First-principles data

GeAs2 (Pa-3)
functional: vdW-DF-cx
average volume per atom: 20.7 A^3/atom

Mg2Pt3Fe (P4/mmm, #123)
functional: GGA-PBEsol
average volume per atom: 14.8 A^3/atom

PdRb2BrCl2I (Amm2, #38)
functional: GGA-PBEsol
average volume per atom: 34.7 A^3/atom

HfWS2Te2 (P-3m1, #164), 3 GPa
functional: rev-vdW-DF2
average volume per atom: 21.0 A^3/atom

Sn3Cu2AuPd6 (Pmmm, #47)
functional: r2SCAN meta-GGA
average volume per atom: 15.9 A^3/atom

SnIn4Se7 (P-3m1)
functional: DFT-LDA
average volume per atom: 24.0 A^3/atom

Sn2MgSe3 (C2/m, #12), C2/m site ordering
functional: GGA-PBEsol
average volume per atom: 24.6 A^3/atom

C12H12S4 (P21/c, #14), 0.5 GPa
functional: PET-MAD-S 1.6+D3(BJ) (machine-learned potential)
average volume per atom: 9.7 A^3/atom
measured: C12H12S4 (P21/c) at ambient pressure: volume 10.66 Å³/atom (296 K, diffraction)